Computed values

rev-vdW-DF2 gives trigonal Sn₂Te₃ (space group P3̄m1, No. 164) a volume per atom of 31.9 Å^3/atom. r2SCAN+D4 predicts that trigonal La₄Rh₂Br₃ (space group P3̄m1, No. 164) has a volume per atom of 30.4 Å^3/atom. r2SCAN+rVV10 gives orthorhombic MgB₄ (magnesium tetraboride) (space group Pnma, No. 62) a volume per atom of 8.8 Å^3/atom. Measurements on it find a volume of 9.04 Å³/atom (diffraction). DFT-r2SCAN gives orthorhombic K₂BaMg₂Pb₅ (space group Immm, No. 71) a volume per atom of 34.8 Å^3/atom. DFT-r2SCAN predicts that hexagonal HfMoP (space group P6̄2m, No. 189) has a volume per atom of 15.6 Å^3/atom. r2SCAN+rVV10 gives hexagonal Al₄GeC₄ (space group P6₃mc, No. 186) a volume per atom of 11.6 Å^3/atom. DFT-r2SCAN gives tetragonal BeHgSi₂As₄ (space group I4̄, No. 82) a volume per atom of 21.4 Å^3/atom. DFT-r2SCAN gives cubic Nb₆FeAl (space group Pm3̄, No. 200) a volume per atom of 17.0 Å^3/atom. DFT-r2SCAN predicts that Nb₂CS MAX phase (space group P6₃/mmc, No. 194) has a volume per atom of 13.8 Å^3/atom. r2SCAN+rVV10 gives hexagonal Tl₃AsO₄ (thallous arsenate) (space group P6₃, No. 173) a volume per atom of 19.7 Å^3/atom. r2SCAN+rVV10 predicts that cubic GaAl₃P₄ (space group P4̄3m, No. 215) has a volume per atom of 20.4 Å^3/atom. DFT-r2SCAN predicts that monoclinic Ti₈C₃N₄ (space group C2/m, No. 12) has a volume per atom of 10.4 Å^3/atom. DFT-r2SCAN predicts that monoclinic MnSc₄S₇ (space group Cm, No. 8) has a volume per atom of 19.1 Å^3/atom. DFT-r2SCAN gives hexagonal LiNbB₄ (space group P6/mmm, No. 191) a volume per atom of 9.3 Å^3/atom. r2SCAN+rVV10 predicts that tetragonal ScTiSb (space group I4/mmm, No. 139) has a volume per atom of 20.8 Å^3/atom. r2SCAN+rVV10 predicts that monoclinic Ag₂HgGeSe₂S₂ (space group C2, No. 5) has a volume per atom of 24.3 Å^3/atom.